r2SCAN gives As replacing Fe (As_Fe) in L10 NiFe (1 out of 16) an a-axis length of 2.526 angstrom, a c of 3.529 angstrom, an average nearest-neighbor distance at the 12-coordinate dopant site of 2.531 angstrom and a volumetric strain based on volume per atom of 0.823 %.
r2SCAN predicts that Bi replacing Zn (Bi_Zn) in wurtz-stannite copper zinc silicon sulfide (1 out of 4) has an a-axis length of 7.506 angstrom, a lattice constant b of 6.409 angstrom, a c of 6.186 angstrom, an average nearest-neighbor distance at the 4-coordinate dopant site of 2.806 angstrom and a volumetric strain based on volume per atom of 3.817 %.
r2SCAN gives NiTi (space group P21/m) an a-axis length of 2.907 angstrom, a lattice constant b of 3.973 angstrom, a c of 4.901 angstrom, a mass density of 6.543 g/cm3, an average nearest-neighbour interatomic distance of 2.518 angstrom and an interaxial angle β in the conventional cell of 107.1 °. In experiments on it, a = 2.884, b = 4.11, c = 4.665 Å (10 K, powder neutron diffraction, on the paper's own axes) and the density is 6.45 g/cm³ (martensite).
PBEsol predicts that Cd replacing Al (Cd_Al) in MnFe2Al (space group I4/mmm) (1 out of 8) has an a-axis length of 3.984 angstrom, a c of 5.621 angstrom, an average nearest-neighbor distance at the 8-coordinate dopant site of 2.516 angstrom and a volumetric strain based on volume per atom of 1.840 %.
r2SCAN gives Ge replacing Bi (Ge_Bi) in Fr2AgBiI6 (space group Fm-3m) (1 out of 4) an a-axis length of 12.07 angstrom, an average nearest-neighbor distance at the 6-coordinate dopant site of 2.962 angstrom and a volumetric strain based on volume per atom of -2.466 %.
PBEsol predicts that Y6FeSb2 (space group P-62m) has an a-axis length of 8.118 angstrom and a c of 4.086 angstrom. In experiments on it, a = 8.158, c = 4.193 Å (diffraction).
r2SCAN gives Ta replacing Ti (Ta_Ti) in TiV2MoO6 (space group R3) (1 out of 4) (remark: doubtful) an a-axis length of 5.049 angstrom, a c of 14.44 angstrom, an average nearest-neighbor distance at the 6-coordinate dopant site of 2.005 angstrom and a volumetric strain based on volume per atom of 1.371 %.
r2SCAN predicts that Mn replacing Ir (Mn_Ir) in Sr4IrO6 (space group R-3c) (1 out of 4) has an a-axis length of 9.720 angstrom, a c of 11.85 angstrom, an average nearest-neighbor distance at the 6-coordinate dopant site of 1.958 angstrom and a volumetric strain based on volume per atom of -0.619 %.
r2SCAN predicts that Zn replacing Al (Zn_Al) (site 1 of 3) in Ga3Al3P5Sb (space group P3m1) (1 out of 9) has an a-axis length of 3.907 angstrom, a c of 19.60 angstrom, an average nearest-neighbor distance at the 4-coordinate dopant site of 2.439 angstrom and a volumetric strain based on volume per atom of -0.565 %.
r2SCAN predicts that CdAl4As4S (space group R3m) has an a-axis length of 8.059 angstrom and a c of 49.65 angstrom.
r2SCAN predicts that Zr4C3 (space group Cmmm) has an a-axis length of 6.695 angstrom, a lattice constant b of 9.369 angstrom, a c of 3.335 angstrom, a mass density of 6.364 g/cm3, an average nearest-neighbour interatomic distance of 2.310 angstrom and an average distance d_avg from C to the 6 nearest atoms of 2.338 angstrom.
r2SCAN predicts that Hf2Ru6C (space group Fm-3m) has an a-axis length of 7.965 angstrom.